## CuPtMn2 (space group F-43m)
AM05 results
remark: not the ground state; doubtful: it includes the strain energy of another functional's geometry
formation energy: 0.05 eV atom⁻¹

## In3AlP2As2 (space group Pmm2)
r2SCAN results
formation energy: -0.44 eV atom⁻¹

## GeTi2C2Sn (space group P3m1)
PW91 results
remark: doubtful: it includes the strain energy of another functional's geometry
formation energy: 0.19 eV atom⁻¹

## B2NAs (space group Pmm2)
PBE results
remark: doubtful: it includes the strain energy of another functional's geometry
formation energy: 0.10 eV atom⁻¹

## Fe5CoNi4 (space group C2/m)
PBE results
formation energy: -0.04 eV atom⁻¹

## Gd6Hf3W4Fe (space group P6_3/mmc)
PBE+U results
formation energy: 0.28 eV atom⁻¹

## HfNbO4 (space group P-4m2)
PBE results
formation energy: -2.87 eV atom⁻¹

## yttrium orthotantalate (space group P-4m2)
r2SCAN results
formation energy: -3.33 eV atom⁻¹
observed: YTaO4 (M' monoclinic, P2/c): formation enthalpy = -2067 kJ/mol (powder, 298 K, oxide melt solution calorimetry with literature oxide enthalpies)

## Si3N2P2 (space group Pm)
PBE results
formation energy: -0.28 eV atom⁻¹

## PtTe (space group P6_3/mmc)
PBEsol results
remark: doubtful: it includes the strain energy of another functional's geometry
formation energy: -0.14 eV atom⁻¹

## In2Al3P2As3 (space group R3m)
LAK results
remark: doubtful: it includes the strain energy of another functional's geometry
formation energy: -0.53 eV atom⁻¹

## ScB7N8 (space group P-6m2)
PET-OMat-S (machine-learned potential) results
remark: doubtful: it includes the strain energy of another functional's geometry
formation energy: -0.34 eV atom⁻¹